MACE-MPA-0 (machine-learned potential) gives Nb in Im-3m (at 3 GPa) a volume of 17.9 Å³/atom. Experiment gives Nb (Im-3m) at ambient pressure a volume of 18.07 Å³/atom (diffraction). PBEsol predicts that WMo in C2/m (+0.5% uniaxial strain along [010]) has a volume of 15.5 Å³/atom. PET-OMat-S (machine-learned potential) predicts that Fe in I4/mmm (remark: doubtful) has a volume of 10.3 Å³/atom. As measured, Fe (Im-3m) has a volume of 11.78 Å³/atom (298 K, diffraction). PBE predicts that hafnium titanium nickel silicide (HfTiNi2Si4) in Pm (+2% uniaxial strain along [100]) has a volume of 14.5 Å³/atom. PET-OMat-S (machine-learned potential) predicts that lutetium zinc iron oxide (LuZnFeO4) in R3m has a volume of 12.5 Å³/atom. r2SCAN gives NbW2Ta intermetallic in P2/m (-0.8% biaxial strain in the (001) plane) a volume of 16.7 Å³/atom. PBE+D3(BJ) predicts that P4SeS5 in Cm (at 2 GPa) has a volume of 17.8 Å³/atom. optB88-vdW gives zinc-blende InP in F-43m a volume of 26.7 Å³/atom. Measurements on it find a volume of 25.27 Å³/atom (diffraction). PET-OMat-S (machine-learned potential) gives GaAl4BN6 in P3m1 a volume of 10.1 Å³/atom. PBEsol predicts that Ta2S5 in Cmmm (at 3 GPa) has a volume of 23.0 Å³/atom. PBEsol gives CoNi2Al3 intermetallic in P2_1/m a volume of 11.6 Å³/atom. MACE-MPA-0 (machine-learned potential) gives lanthanum bismuth aluminum oxide (La2BiAlO6) in P4/mmm a volume of 14.2 Å³/atom. Tersoff (force field) gives SiO2 in P6_222 a volume of 14.3 Å³/atom. As measured, it has a volume of 13.23 Å³/atom (diffraction). PBE gives A15 V3Ga in Pm-3n (spins alternating (111) planes) a volume of 13.8 Å³/atom. r2SCAN+D3(BJ) gives PbGeP2 in P3m1 (-2.4% biaxial strain in the (0001) plane) a volume of 26.1 Å³/atom. PBE predicts that LiVC2O6 in R32 has a volume of 10.1 Å³/atom. PBEsol gives zinc-blende AlP in F-43m a volume of 20.5 Å³/atom. PBEsol gives BaZrO2Se in P4/mmm (at 5 GPa) a volume of 18.4 Å³/atom. PET-OMat-S (machine-learned potential) predicts that barium yttrium tantalum fluoride (Ba2YTaF12) in C222 (+1% uniaxial strain along [010]) has a volume of 16.1 Å³/atom. PBEsol predicts that TaVC in P3m1 has a volume of 12.2 Å³/atom. SevenNet-0 (machine-learned potential) gives Ga3As2Sb in P3m1 a volume of 25.7 Å³/atom. PBE gives Ti3Hf2C2N3 in I4/mmm (+2.4% biaxial strain in the (001) plane) a volume of 11.3 Å³/atom. PBE+D3(BJ) predicts that wurtzite InAs has a volume of 28.6 Å³/atom. In experiments on InAs (F-43m), the volume is 27.79 Å³/atom (diffraction). PBE gives zirconium aluminum nitride (ZrAlN2) in P-3m1 a volume of 10.6 Å³/atom. Stillinger-Weber (force field) predicts that Hg4ZnTe5 in I-4m2 (+2.25% biaxial strain in the (110) plane) has a volume of 33.1 Å³/atom. PET-OMAD-S (machine-learned potential) predicts that Sn2Ge2Se3Te in P4/mmm has a volume of 25.2 Å³/atom. PBEsol gives scandium aluminum oxide (ScAlO3) in C2/m (+3% biaxial strain in the (001) plane) a volume of 11.7 Å³/atom. Experimentally, unstrained ScAlO3 (Pnma) has a volume of 9.30 Å³/atom (293 K, diffraction). LDA gives NiAs-type RhBi in P63/mmc a volume of 20.2 Å³/atom. When it is measured, the volume is 20.55 Å³/atom (diffraction). PET-OMat-S (machine-learned potential) predicts that cobalt platinum nickel silicide (CoPt2NiSi4) in Pm (+4.5% biaxial strain in the (001) plane) has a volume of 14.2 Å³/atom. PET-MAD-S 1.6+D3(BJ) (machine-learned potential) gives 1T-SnSSe a volume of 24.4 Å³/atom. LDA gives Al7As4Sb3 in R3m (+1% biaxial strain in the (0001) plane) a volume of 25.2 Å³/atom. PET-OMat-S (machine-learned potential) gives TlInAsCl in Fmmm a volume of 29.6 Å³/atom.